DFT results

monoclinic AlAs6Ga3Sc2 in #8 (at 1.5 GPa) was studied in PBE, where its theoretical E_gap equals 0.00 eV.
cubic AlSb was studied in PBE+D3, where its volume equals 29.6 Å3/atom. Experiment gives it a volume of 28.86 Å³/atom (diffraction).
Bi2RuFeO6 in R3 was studied in PBEsol, where its unit-cell edge length a equals 5.618 Å, its c equals 13.29 Å, its crystal density equals 9.200 g/cm³, its ⟨dNN⟩ equals 2.069 Å, its shortest Fe–neighbor distance in the first coordination shell equals 1.973 Å and its maximum first-shell Fe–neighbour separation r_max equals 2.103 Å.
Within SevenNet-0+D3(BJ) (machine-learned potential), rhombohedral Nb2O12Pb2SrZr2 in #166 is found to have a lowest zone-center optical phonon frequency (negative if imaginary) of -146.9 cm^-1.
trigonal InLiSe2 in #156 was studied in MACE-MPA-0 (machine-learned potential), where its lowest zone-center optical phonon frequency (negative if imaginary) equals 42.84 cm^-1.
Within PBE, CdSc2Te4 in I-4 is found to have an electron effective mass of 0.53 m_0.
rhombohedral AgAl2LiPd4 in #166 was studied in PBEsol, where its unit-cell edge length a equals 4.280 Å, its c equals 21.26 Å, its crystal density equals 8.780 g/cm³ and its ⟨dNN⟩ equals 2.562 Å.
YAlN2 in R-3m was studied in PET-MAD-S 1.6 (machine-learned potential), where its K0 equals 185 GPa.
orthorhombic Al4As3P in #38 was studied in PBE (remark: without LO-TO splitting), where its top zone-centre optical mode equals 390 cm^-1.
rock salt CV in #225 was studied in rev-vdW-DF2, where its volume equals 8.9 Å3/atom. In experiments on it, the volume is 9.14 Å³/atom (diffraction).
rhombohedral Pb2Pt3STe in #160 (-1.5% uniaxial strain along [0001]) was studied in PBE, where its strain averaged over the two transverse directions equals 0.862 %.
Within PBEsol, rhombohedral CrGaO3 in #155 is found to have a theoretical E_gap of 1.66 eV.
Within PBEsol, monoclinic CoPd3Pt4Si8 in #6 (+3.6% uniaxial strain along [100], other dimensions held) is found to have a theoretical E_gap of 0.00 eV.
ScInN2 in Pmn21 (+1.6% uniaxial strain along [001]) was studied in LDA, where its electron effective mass equals 0.36 m_0.
Within PBE, orthorhombic Ge2O8SiSn in #71 (remark: doubtful: it includes the strain energy of another functional's geometry) is found to have an energy relative to the Cmmm ordering of 11.99 meV atom⁻¹.
orthorhombic CHf2N3Ti2 in #25 was studied in PBE, where its maximum first-shell N–neighbour separation r_max equals 2.292 Å.
Within PET-MAD-S 1.6 (machine-learned potential), TaW2SiGe5 in Cm is found to have a G_Hill of 137.1 GPa, a Young's modulus (Voigt–Reuss–Hill average) of 322.3 GPa, a Voigt-Reuss-Hill Poisson ratio ν_VRH of 0.175, an isotropic aggregate VP of 5.505 km/s, an aggregate shear-wave velocity VS of 3.454 km/s and a θD from the mean sound velocity of 458.2 K.
Within PBE, monoclinic NbO4Y in #4 is found to have a volume of 12.3 Å3/atom. Experimentally, NbO4Y (C2/c) has a volume of 12.22 Å³/atom (diffraction).
Within SevenNet-0 (machine-learned potential), cubic Cs2GeI6 in #225 (-3.6% uniaxial strain along [110]) is found to have a lowest zone-center optical phonon frequency (negative if imaginary) of 14.58 cm^-1.
beta-SnSe in Cmcm was studied in LAK, where its electron effective mass equals 0.21 m_0.
Within PBE+D3, K2CaH2Br2 in P4/mmm is found to have a hole effective mass (harmonic mean over directions) of 2.301 m_0.
orthorhombic C4Nb3Ta in #25 was studied in PET-MAD-S 1.6 (machine-learned potential), where its G_Hill equals 183.1 GPa and its Young's modulus (Voigt–Reuss–Hill average) equals 444.1 GPa.
monoclinic Mo4SSe7 in #6 (-1% uniaxial strain along [100]) was studied in PBE0@PBE, where its theoretical E_gap equals 2.01 eV.
Within r2SCAN, PtAu in P-6m2 is found to have a K0 of 204 GPa.